Computed values

formula	symmetry	system	theory	remark	result	measured
Cs2SiF6	Fm-3m, No. 225	under uniaxial strain of +2% in the [111] direction	PBEsol	-	calculated direct band gap 7.159 eV	-
ZnCdCu4Si2Se8	Pm, No. 6	-	PBE	-	cell volume per atom 23.1 Å^3/atom	-
ZnMnTe2	Pmmm, No. 47	-	LAK	-	average DOS within approximately ±0.4 eV of the Fermi level 0.195 states/eV per atom; largest on-site spin moment 4.203 Bohr magnetons	-
SnCO4	P4/nbm, No. 125	-	SevenNet-l3i5 (machine-learned potential)	-	cell volume per atom 9.0 Å^3/atom	-
La2FeAlO6	R-3, No. 148	under uniaxial strain of -1.5% in the [0001] direction	SevenNet-0 (machine-learned potential)	-	strain energy 1.952 meV per atom; uniaxial normal stress (compression negative) -3.539 GPa	-
InGaTe2	-	sheet	revTPSS	doubtful	valence band maximum below the vacuum level 5.40 eV	-
MoP	I4_1md, No. 109	in the TaP lattice	r²SCAN	-	calculated E_g 0.00 eV	unstrained MoP (P-6m2): band gap = 0 eV (a metal, no gap)
MoVS4	-	sheet	PBE	-	average DOS within approximately ±0.2 eV of the Fermi level 0.531 states/eV per atom	-
α-Si3N4	P31c	-	revPBE	doubtful: it includes the strain energy of another functional's geometry	ΔH_f -0.84 eV per atom	formation enthalpy = -828.7 kJ/mol (powder, 298.15 K, fluorine combustion calorimetry)
GaAlP2	P-4m2, No. 115	external pressure of 3 GPa	PBEsol	-	cell volume per atom 19.6 Å^3/atom	-
Sb4Te3Se3	Cm, No. 8	-	LDA	-	smallest first-neighbour distance of tellurium 2.958 angstrom; first-shell Te bond distance (max.) 3.426 angstrom	-
CdZnSSe	Cm	+1.5% biaxial strain in the (010) plane	PET-MAD-S 1.6+D3(BJ) (machine-learned potential)	-	strain energy 3.131 meV per atom; mean in-plane stress σ_∥ (positive = tensile) 1.476 GPa	-
SnReTe4	P3m1, No. 156	-	rev-vdW-DF2	-	average DOS within approximately ±0.2 eV of the Fermi level 0.878 states/eV per atom	-
Mg4GeSiO8	P3m1	on the lattice of Mg4SnSiO8	r²SCAN	-	CBM effective mass 0.42 mₑ	-
vacancy-ordered double perovskite Cs2TeCl6	-	(001)-plane biaxial strain: +1%	PBEsol	-	static relative permittivity 7.5	-
Ga2Se2Te	-	sheet	HSE06	doubtful: this k-mesh is coarse for a metal	E_vac − E_F 5.28 eV	-
HfTi4N5	R-3m, No. 166	-	PET-OMAD-S (machine-learned potential)	-	wavenumber of the lowest-lying optical phonon at the Brillouin zone centre (negative if imaginary) 107.7 cm⁻¹	-
In2PSb	P-4m2	-	PBE	-	a-axis length 4.450 angstrom; unit cell dimension c 6.308 angstrom; volumetric mass density 5.083 g cm⁻³; average nearest-neighbor distance 2.685 angstrom	-
GeSSe	-	sheet	PBEsol	-	E_vac − E_F 5.66 eV	-
defect stannite ZnIn2Se4	-	-	PBE	-	hole effective mass (harmonic mean over directions) 0.263 mₑ	-
InAlAsP	Pmm2, No. 25	-	PET-MAD-S 1.6 (machine-learned potential)	-	cell volume per atom 24.2 Å^3/atom	-
chalcopyrite AgAlSe2	-	(110)-plane biaxial strain: -1.5%	PBE+D3(BJ)	-	strain energy 2.810 meV per atom; mean in-plane stress σ_∥ (positive = tensile) -1.219 GPa	-
Mg2Pt	P6222	-	PBEsol	-	average DOS within approximately ±0.4 eV of the Fermi level 0.350 states/eV per atom	-
wolframite-type ScTaO4	-	-	PET-MAD-S 1.6+D3(BJ) (machine-learned potential)	-	wavenumber of the lowest-lying optical phonon at the Brillouin zone centre (negative if imaginary) 112.0 cm⁻¹	-